When YGa2 (P6/mmm) is measured, the volume is 21.05 Å³/atom (diffraction). According to PBEsol, YGa2 (P6/mmm) has a volume per atom of 20.2 Å^3/atom. When unstrained BeCl2 (Ibam) is measured, the volume is 22.58 Å³/atom (diffraction). According to rev-vdW-DF2, α-beryllium dichloride (+1.5% uniaxial strain along [001]) has a volume per atom of 21.8 Å^3/atom. According to rigid-ion Morse (force field), MgGe2O5 (P-1, triclinic) has a volume per atom of 10.5 Å^3/atom. According to MACE-MPA-0+D3(BJ) (machine-learned potential), ordered In0.875Al0.125P0.75As0.25 (Pm, monoclinic) has a volume per atom of 25.8 Å^3/atom. Experimentally, Cu (Fm-3m) has a volume of 11.60 Å³/atom (diffraction). At the PBEsol level, 4H-copper (P63/mmc, hexagonal) shows a volume per atom of 11.4 Å^3/atom. At the GFN1-xTB (tight binding) level, ordered Mo0.5W0.5S2 (P-6m2, hexagonal) (+1.6% biaxial strain in the (0001) plane) (remark: doubtful: it relaxed to a cell whose proportions differ from the given one's by over 8%) shows a volume per atom of 17.8 Å^3/atom. At the MACE-MPA-0 (machine-learned potential) level, ZrHf2Si2Ge (Cmmm) (at 15 GPa) shows a volume per atom of 16.4 Å^3/atom. According to PBEsol, Cd3MgZn2O6 (P31m, trigonal) (+1% uniaxial strain along [11-20]) has a volume per atom of 13.9 Å^3/atom.